DFT results

1. delafossite AgInO2 (space group R-3m), O 1s core level: HSE06 core-level binding energy referenced to the VBM 527.52 eV
2. Ca2(C2O4)Cl2·2H2O (space group C2/m): r²SCAN (remark: without LO-TO splitting) highest optical phonon frequency at Γ 3481 cm-1; vs experiment: highest zone-centre phonon = 3351 cm⁻¹ (powder, FTIR in KBr pellet)
3. Cu$_2$InAlS$_4$ (space group I$\bar{4}$2m): r²SCAN largest electro-optic tensor element r$_{ij}$ 0.71 pm/V, largest product of the cubed refractive index and the Pockels coefficient 12.8 pm/V, max. EO figure of merit n³r/ε$_r$ (ε$_r$ parallel to the field) 1.32 pm/V
4. Ba$_2$AuSb (space group Fm$\bar{3}$m): r2SCAN + spin-orbit coupling (remark: The undoped crystal's own electrons and holes change the coefficient by 10 μV/K or more up to 10¹⁹ per cm³ at 900 K, and the second set's often at heavier doping and lower temperature too. Those values hang on the gap, and on giving electrons and holes the same relaxation time. r2SCAN usually makes a gap too narrow. HSE06 gives these bands a gap of 0.90 eV) intrinsic S at T = 600 K (DOS scattering model) -312 uV/K, intrinsic S at T = 900 K (DOS scattering model) -178 uV/K